Calculated properties

HfInN2 (P4/mmm), 1 + 1 superlattice by GGA-PBEsol => formation energy -0.66 eV/atom
Nb3TaTiMo2 (R-3m, rhombohedral), SL with (m, n) = (2, 2) by r²SCAN => V/N 17.1 Å^3/atom
CsCl-type RhIn by GGA-PBEsol => formation energy -0.42 eV/atom
TiCoCu (Cmcm) by SevenNet-0 (machine-learned potential) (remark: doubtful: it relaxed to a cell whose proportions differ from the given one's by over 8%) => formation energy -0.31 eV/atom
PbAt2, sheet, two layers, turned 180°, At over a deeper At by SCAN+rVV10 => CBM depth below vacuum 3.93 eV
AgHfZrPd (P4mm) by SCAN => theoretical bandgap 0.00 eV
Co2Cu2NiAg (Amm2, orthorhombic), SL with (m, n) = (1, 1) by PET-OMat-S (machine-learned potential) => Hill shear modulus 49.11 GPa, E_VRH 132.8 GPa, highest Γ-point phonon frequency of the simulation cell 248.3 1/cm, Poisson's ratio from the Hill-averaged bulk and shear moduli 0.352, polycrystalline P-wave velocity 4.836 km/s, isotropic aggregate V_S 2.312 km/s
Cu3Sn (I4/mmm, tetragonal) by GGA-PBEsol => formation energy 0.02 eV/atom [measured: Cu3Sn (phase not stated): formation enthalpy -8 kcal/mol (298 K)]
Cu2AlGaTe4 (I-4), 1 + 1 superlattice by r²SCAN => electron band mass 0.23 m_0
YTaN2 (P63/mmc, hexagonal) by MACE-MPA-0 (machine-learned potential) => elastic modulus C44 146.1 GPa, highest Γ-point phonon frequency of the simulation cell 590.6 1/cm, Poisson's ratio from the Hill-averaged bulk and shear moduli 0.259, polycrystalline P-wave velocity 6.769 km/s, isotropic aggregate V_S 3.859 km/s, Θ_D (elastic) 557.8 K
LaAuO3 (Ama2, orthorhombic) by rSCAN => threshold energy for strong absorption (10 per micrometer) 2.818 eV, reflectance R at λ = 589 nm 20.11 %, real part of the complex refractive index at 589 nm 2.626, extinction coefficient κ (λ = 589 nm) 0.003, real part of the complex refractive index at 193 nm 1.999, extinction coefficient κ (λ = 193 nm) 0.917
RuIn2 (P4/mmm, tetragonal) by MACE-MPA-0 (machine-learned potential) => formation energy -0.09 eV/atom
rutile germanium dioxide (P42/mnm, tetragonal) by AM05 => 50th-percentile optical transition energy 9.696 eV
rock-salt indium monoselenide (Fm-3m, cubic) by GGA-PBEsol => V/N 24.5 Å^3/atom
Fe2CoAl2Ga2 (Cmm2, orthorhombic), SL with (m, n) = (2, 2) by r²SCAN => density ρ 6.743 g/cc, nearest-neighbor distance averaged over all atoms 2.431 Å, a-axis length 5.682 Å, unit-cell parameter b 7.936 Å, lattice parameter c 7.953 Å, mean separation ⟨d⟩ between aluminum and its 6 closest neighbors 2.447 Å
Fe2Co2Al3Si (P4mm, tetragonal), SL with (m, n) = (2, 2) by MACE-MPA-0 (machine-learned potential) => formation energy -0.50 eV/atom
matlockite-type BaFI by GGA-PBEsol => V/N 27.7 Å^3/atom [measured: volume 28.74 Å³/atom (diffraction)]
RhCo4 (C2/m, monoclinic) by PET-OMat-S (machine-learned potential) => Θ_D (elastic) 434.5 K
zinc metastannate, ultrathin sheet, parallel-stacked bilayer, O on top of Zn by HSE12s => theoretical bandgap 0.50 eV
Pb3SnS2Te2 (Cm, monoclinic) by r2SCAN+rVV10 => threshold energy for strong absorption (10 per micrometer) 1.348 eV, reflectance R at λ = 589 nm 52.90 %, real part of the complex refractive index at 589 nm 5.547, extinction coefficient κ (λ = 589 nm) 2.059, real part of the complex refractive index at 193 nm 0.997, extinction coefficient κ (λ = 193 nm) 1.757
BaSr3In4P4 (I4mm) by SCAN+rVV10 => density of states within about 0.4 eV of the Fermi energy 0.252 states/eV per atom
Zr2SiGe3 (Amm2, orthorhombic) by r²SCAN => density of states within about 0.4 eV of the Fermi energy 0.709 states/eV per atom
NbVFe (P4/mmm, tetragonal), SL with (m, n) = (1, 1) by DFT-LDA => theoretical bandgap 0.00 eV
CsPbP (R3m, rhombohedral) by LAK => electron band mass 0.40 m_0
LiNbO3-type MgTiO3 (R3c) by rigid-ion Morse (force field) => elastic modulus C44 97.94 GPa, Poisson's ratio from the Hill-averaged bulk and shear moduli 0.274, polycrystalline P-wave velocity 9.266 km/s, isotropic aggregate V_S 5.170 km/s, Θ_D (elastic) 788.0 K [measured: MgTiO3 (R-3): Debye temperature 687 K (from elastic constants, from the density and sound velocities measured by Liebermann); MgTiO3 (ilmenite structure, R-3): longitudinal speed of sound 8.38 km/s (polycrystal), transverse speed of sound 4.49 km/s (polycrystal)]
Ba2CPNBr2 (Cm, monoclinic) by GGA-PBEsol => V/N 29.3 Å^3/atom
AgAuCu4 (C2/m, monoclinic), SL with (m, n) = (2, 2) by BEEF-vdW => density of states within about 0.4 eV of the Fermi energy 0.279 states/eV per atom
Ti4Cu3Ni3 (Cmmm, orthorhombic), SL with (m, n) = (1, 1) by GGA-PBEsol => theoretical bandgap 0.00 eV
Hf4V (C2/m) by MACE-MPA-0 (machine-learned potential) => formation energy 0.15 eV/atom
Ca2MgBeSb2H2 (P3m1, trigonal), SL with (m, n) = (1, 1) by TM => formation energy -0.55 eV/atom
LaCmCl6 (P-6, hexagonal) by GGA-PBEsol => formation energy -2.37 eV/atom
Ti3Pt (Pm-3n, cubic) by TPSS => density of states within about 0.4 eV of the Fermi energy 1.244 states/eV per atom